Computed values

Q: What does DFT (PBEsol) give for K2PbCd2Te4 (C2/m) (+2% uniaxial strain along [100])?
A: The cell volume per atom is 34.7 A^3/atom.

Q: What does r2SCAN+D3(BJ) give for C4H16Cl4FeN2 (P21/c) (at p = 2 GPa)?
A: The cell volume per atom is 9.8 A^3/atom.
In the lab, C4H16Cl4FeN2 (P21/c) at ambient pressure shows a volume of 11.92 Å³/atom (173 K, diffraction).

Task: estimate the HSE06 hybrid DFT result for Zr3Se (Cmcm).
Answer: cell volume per atom 20.6 A^3/atom

Q: What does DFT (PBEsol) give for Hf4Ru5Zn (P4/mmm) (at p = 15 GPa)?
A: The cell volume per atom is 14.9 A^3/atom.

Task: estimate the SG4 result for tin(IV) oxide (Pbca).
Answer: cell volume per atom 12.8 A^3/atom
Experiment gives SnO2 (P42/mnm) a volume of 11.97 Å³/atom (diffraction).

Q: What does MS-B86bl give for Ag3Ni (P4/mmm)?
A: The cell volume per atom is 15.4 A^3/atom.

Q: What does DFT (PBEsol) give for TaVNi6 (Pmm2) (+1.2% biaxial strain in the (010) plane)?
A: The cell volume per atom is 11.5 A^3/atom.

Q: What does DFT (PBEsol) give for Ni12AlAs3 (P4/mmm)?
A: The cell volume per atom is 11.0 A^3/atom.